Simulation summary

AuPO4 (C2/c)
functional: AFQMC on cohesion (with the RPA's size correction)
AFQMC cohesive energy: 4.364 eV atom⁻¹
relative correlation contribution to the cohesive energy: 50 %

orthorhombic BiO4Sc (Cmmm)
functional: r2SCAN meta-GGA
incompressibility: 166 GPa

rhombohedral MnO8Rb2Sn3 (R3m)
functional: HSE06 hybrid DFT
computed band gap E_g: 2.11 eV

chalcopyrite lithium gallium telluride(101) surface
functional: r2SCAN meta-GGA
specific surface energy: 0.36 J/m^2

YZr3Al8 (R3m)
functional: r2SCAN meta-GGA
remark: the magnetic order is undecided
highest magnetic moment on any atom: 0.18 Bohr magnetons
μ_0M_s: 0.02 T
spin polarization ratio at the Fermi energy (absolute value): 20 %
energy of the lowest non-ferromagnetic order relative to the ferromagnetic state: 2 meV per magnetic atom

β-silylpotassium
functional: diffusion Monte Carlo on cohesion (with LDA's fixed nodes)
E_coh (DMC): 2.72 eV atom⁻¹

trigonal InSiTe3 (P-31m)
functional: r2SCAN+rVV10
formation energy from the elements: -0.30 eV atom⁻¹

orthorhombic Ba2MnTe3 (Pnma)
functional: r2SCANh
average volume per atom: 37.3 Å³/atom
experiment: volume 36.36 Å³/atom (diffraction)

YCo2Zn10 (Fmmm)
functional: r2SCAN meta-GGA
average volume per atom: 14.5 Å³/atom

orthorhombic NaRb2Se4Ta (Fddd)
functional: HSE06 hybrid DFT
computed band gap E_g: 2.82 eV

cubic strontium stannate(210) surface
functional: r2SCAN meta-GGA
specific surface energy: 1.52 J/m^2

Sb2Te3 (Pnma), (100) surface
functional: r2SCAN+rVV10
ionisation energy: 4.85 eV

AlGeTe (R-3m)
functional: r2SCAN+rVV10
formation energy from the elements: -0.33 eV atom⁻¹

cubic Co6GaSc12 (Im-3)
functional: r2SCAN meta-GGA
ρ: 4.49 g/cm^3
formation energy with respect to competing phases: 63 meV atom⁻¹
cohesion energy: 4.40 eV atom⁻¹
total density of states (TDOS) at E_F: 0.65 per eV per atom

tetragonal GeHf3O8 (I-42m)
functional: r2SCAN meta-GGA
shear modulus: 54 GPa
Young's modulus (Y): 149 GPa

HfSe2S (P21/m)
functional: r2SCAN meta-GGA
ρ: 6.60 g/cm^3
formation energy with respect to competing phases: 6 meV atom⁻¹
cohesion energy: 4.85 eV atom⁻¹

Ga2AlAsS3 (Cm)
functional: HSE06 hybrid DFT
computed direct gap E_g^dir: 1.91 eV
computed band-gap energy (incl. SOC): 1.88 eV

hexagonal Mn3SiTi2(11-23) surface (P63/mmc)
functional: r2SCAN meta-GGA
specific surface energy: 2.30 J/m^2

monoclinic Cd3Mg2S4Te (P21), light: lamp, lifetime: 1, gap: HSE06, bands: semilocal
functional: HSE06, with r2SCAN's spin-orbit correction
computed energy gap of the cell's light-absorbing material: 2.66 eV

orthorhombic Cl2LiO4Sb3 (Amm2)
functional: r2SCAN meta-GGA
formation energy from the elements: -1.49 eV atom⁻¹

CaNd2Ta2N6 (I4/mmm)
functional: r2SCAN meta-GGA
ρ: 8.08 g/cm^3
formation energy with respect to competing phases: 8 meV atom⁻¹

tetragonal CoCs3F5 (I4/mcm)
functional: HSE06 hybrid DFT
formation energy from the elements: -2.69 eV atom⁻¹

zirconium tin carbide MAX phase (P63/mmc)
functional: r2SCAN meta-GGA
formation energy from the elements: -0.88 eV atom⁻¹

FeCoPd6 (P4/mmm)
functional: r2SCAN meta-GGA
magnetic moment: 0.95 μ_B/atom